First-principles data

Compound; Space group; Case; experiment; Theory; Remark; Result
Zr2GaBi3; P-4m2; -; -; r2SCAN; -; enthalpy of formation -0.38 eV per atom
Ca4ZnCuO6; C2/m; -; -; r2SCAN; -; magnetic moment per atom 0.08 Bohr magnetons per atom
α-PbO2-type GeO2; -; +3% shear strain between [010] and [100]; unstrained GeO2 (rutile, P42/mnm): band gap = 4.68 eV (10 K, optical absorption); r2SCAN+D3(BJ)-ATM; -; calculated energy band gap 2.87 eV
Sr3NF3; Pm-3m; -; -; WC; -; orientationally averaged effective hole mass (harmonic average) 0.545 mₑ
ScTiB4; P6/mmm; -; -; WC; -; average DOS within approximately ±0.2 eV of the Fermi level 0.257 states/eV per atom
GaAl2Bi3; Imm2; on the lattice of GaAl2Sb3; -; evGW@r2SCAN; -; calculated energy band gap 0.46 eV
KLiMgS2; I-4m2; -; -; TASK; -; electron effective mass m* 0.48 mₑ
SnSiGe2; Pmm2; -; -; r2SCAN; -; "a-axis length 4.114 Å; lattice constant b 4.135 Å; unit-cell edge length c 5.866 Å; D_calc 4.859 g/cm³; average nearest-neighbor distance 2.493 Å"
CsK2Au3; P4/mmm; -; -; rSCAN; doubtful: the gap is so narrow that the bands may be inverted; electron effective mass m* 0.26 mₑ
MgPd2Zn3; P6/mmm; -; -; HSEsol; -; bulk modulus K 111 GPa
GaAlSTe2; Cc; -; -; PET-OMat-S (machine-learned potential); -; volume 30.2 Å^3/atom
Hf3TaCN3; Pmmm; -; -; HSEsol; -; calculated energy band gap 0.00 eV
Y2ScGaN4; Pmmm; -; -; PBEsol; -; electron effective mass m* 0.17 mₑ
In2Ga3P4As; R3m; -; -; GFN1-xTB (tight binding); -; "Hill-averaged shear modulus G_H 28.74 GPa; E_VRH 75.51 GPa; elastic constant C11 106.1 GPa; elastic constant C12 47.11 GPa; elastic constant C13 42.88 GPa; elastic constant C33 132.4 GPa"
SrFeF6; R-3; -; -; PBEsol; doubtful: two programs disagree under PBEsol; "average DOS within approximately ±0.2 eV of the Fermi level 0.641 states/eV per atom; spin polarization ratio near the Fermi energy 98.06 %; maximum site-projected spin moment 3.173 μ_B"
Cs2SrF4; I4/mmm; +0.5% biaxial strain in the (001) plane; -; PBEsol; -; volume 23.6 Å^3/atom
LiGaSeS; I212121; +0.75% biaxial strain in the (001) plane; -; PBEsol; without LO-TO splitting; highest Γ-point phonon frequency 363 cm^-1
Ti3AlC2N2; P3m1; -; -; PBEsol; -; "elastic constant C33 462.9 GPa; elastic constant C44 149.9 GPa; ν (Hill average) 0.328"
Zr3S4Te2; P-3m1; +1% biaxial strain in the (0001) plane, other dimensions held; -; r2SCAN+rVV10; without LO-TO splitting; highest Γ-point phonon frequency 315 cm^-1
Zr2MoC2N; P-3m1; -; -; OFR2; -; enthalpy of formation -1.06 eV per atom
BiNO2F6; Cmmm; at 3 GPa; -; HSEsol; -; calculated smallest valence-to-conduction band gap at the same k-point 5.238 eV
GaAl6As7; I-4m2; -; -; PBEsol; -; enthalpy of formation -0.42 eV per atom
PdAuAgIn; I-4m2; -1.2% biaxial strain in the (100) plane; -; HISS; -; volume 17.3 Å^3/atom
Ti3Mo2; R-3m; -; -; HISS; -; frequency of the lowest Γ-point optical mode (negative values denote imaginary frequencies) 137.3 cm^-1
GeSiC2; P-4m2; +3% biaxial strain in the (001) plane; -; HSE06; -; calculated smallest valence-to-conduction band gap at the same k-point 2.531 eV
C; Fd-3m; +3% biaxial strain in the (110) plane; unstrained C (Fd-3m): volume = 5.67 Å³/atom (323 K, diffraction); PBEsol; -; volume 5.9 Å^3/atom
YZn2; Imma; -; -; PBEsol; -; "D_calc 6.364 g/cm³; average nearest-neighbor distance 2.691 Å; a-axis length 4.403 Å; lattice constant b 7.028 Å; unit-cell edge length c 7.409 Å; mean distance between the yttrium site and the 16 closest atoms 3.245 Å"
Ir2P2TeS; P21; -; -; r2SCAN+D3(BJ)-ATM; -; electron effective mass m* 0.63 mₑ
Ga2AlBP4; R3m; -; -; PET-OMAD-S (machine-learned potential); -; enthalpy of formation -0.28 eV per atom
Zr3S3SeTe2; P31m; -; -; r2SCAN+D3(BJ); -; frequency of the lowest Γ-point optical mode (negative values denote imaginary frequencies) 72.56 cm^-1
GdScO2; R-3m; at 12 GPa; -; PBEsol; -; "a-axis length 3.465 Å; unit-cell edge length c 17.94 Å; D_calc 6.254 g/cm³; average nearest-neighbor distance 2.027 Å"
InPOS3; P1; -; -; PBEsol; -; "Hill-averaged shear modulus G_H 11.58 GPa; E_VRH 29.01 GPa; ν (Hill average) 0.253; longitudinal sound speed in the polycrystalline material 3.324 km/s; v_t (polycrystal) 1.912 km/s"